Computed values

Crystal & Symmetry & System & Method & Remark & Highest Γ-point phonon frequency [cm^-1] & measured \\
\hline
tetragonal ordered In₀.₅Al₀.₅P & P4̄m2 & P = 1.5 GPa & PBEsol & without LO-TO splitting & 430 & - \\
2H-WSe2 & P63/mmc & +4.5% biaxial strain in the (0001) plane & r2SCAN+rVV10 & without LO-TO splitting & 294 & unstrained WSe2 (P63/mmc): highest zone-centre phonon = 310 cm⁻¹ (resonant Raman scattering) \\
tetragonal MgYScPt₂ & I4̄m2 & biaxial ε_∥ = +0.5%, (001) plane & HSE06 & without LO-TO splitting & 342 & - \\
orthorhombic RaAlInTe₄ & I222 & [100] axis strained uniaxially by +2.4% & PBEsol & without LO-TO splitting & 299 & - \\
tetragonal HgZnPb₂Bi₄ & I4̄ & using the HgZnSn₂Bi₄ cell parameters & SevenNet-l3i5 (machine-learned potential) & without LO-TO splitting & 144 & - \\
cubic wolfram & Pm3̄n & [110] axis strained uniaxially by +1% & GFN1-xTB (tight binding) & without LO-TO splitting & 376 & - \\
tetragonal Au₂GaBS₄ & I4̄ & - & r2SCAN+D4 & without LO-TO splitting & 595 & - \\
trigonal Sn₃S₃Se₂Te & P3m1 & - & rVV10 & without LO-TO splitting & 297 & - \\
ScCo2Sn & Fm-3m & +3% biaxial strain in the (001) plane & r²SCAN & without LO-TO splitting & 272 & - \\
trigonal Cd₃Hg₃Se₅Te & P3m1 & biaxial ε_∥ = -1.5%, (101̄0) plane & Stillinger-Weber (force field) & without LO-TO splitting & 255 & - \\
InAl5As6 & R3 & - & r²SCAN & without LO-TO splitting & 359 & - \\
ZnAlNO & Pca21 & - & SevenNet-l3i5 (machine-learned potential) & without LO-TO splitting & 749 & - \\
cubic Ta₂WCu & Fm3̄m & - & HSE06 & without LO-TO splitting & 186 & - \\
cubic aluminium monotelluride & Fm3̄m & using the GaTe cell parameters & PBEsol & without LO-TO splitting & 150 & - \\
GaGeP & P3m1 & - & HSE06 & without LO-TO splitting & 384 & - \\
trigonal Sr₂PI & P3̄m1 & - & PBEsol & without LO-TO splitting & 240 & - \\
tetragonal Nb₆VZn & I4/mmm & - & HSE06 & without LO-TO splitting & 249 & - \\
Cd4HgSeTe4 & R3m & - & r²SCAN & without LO-TO splitting & 181 & - \\
LaMo2Ga2C & P4/mmm & on the lattice of LaMo2Si2C & r²SCAN & without LO-TO splitting & 551 & - \\
monoclinic Be₃ZnSeTe₃ & Pm & - & HISS+SOC & without LO-TO splitting & 534 & - \\
orthorhombic V₅Ga & Cmmm & using the V₅Si cell parameters & r²SCAN & without LO-TO splitting & 347 & - \\
rhombohedral Y₃AlAs₄ & R3m & - & r²SCAN & without LO-TO splitting & 346 & - \\
Zr2AlN3 & Immm & - & r²SCAN & without LO-TO splitting & 652 & - \\
hexagonal close-packed lutecium & - & - & PET-OMat-S (machine-learned potential) & without LO-TO splitting & 114 & - \\
Ba2ScO3F & P4/nmm & - & PET-OMat-S (machine-learned potential) & without LO-TO splitting & 578 & - \\
Y2Co2RhSn & C2/m & on the lattice of Y2Co2RhGe & PET-OMat-S (machine-learned potential) & without LO-TO splitting & 343 & - \\
trigonal MgTlBiCl₆ & P312 & biaxial ε_∥ = +2.4%, (112̄0) plane & PBEsol & without LO-TO splitting & 272 & - \\
LuScSe2BrCl & Pmm2 & on the lattice of LuScS2BrCl & r2SCAN+D3(BJ) & without LO-TO splitting & 305 & - \\
LaRh2B2O & I4/mmm & - & r²SCAN & without LO-TO splitting & 605 & - \\
monoclinic Ga₂Al₂NSb₃ & Cm & - & PBEsol & without LO-TO splitting & 521 & - \\
triclinic ordered Mo₀.₇₅W₀.₂₅Se₃ & P1̄ & - & PET-MAD-S 1.6 (machine-learned potential) & without LO-TO splitting & 281 & - \\
monoclinic AuNO₂F₆ & P2/m & P = 2 GPa & SevenNet-0+D3(BJ) (machine-learned potential) & without LO-TO splitting & 2437 & - \\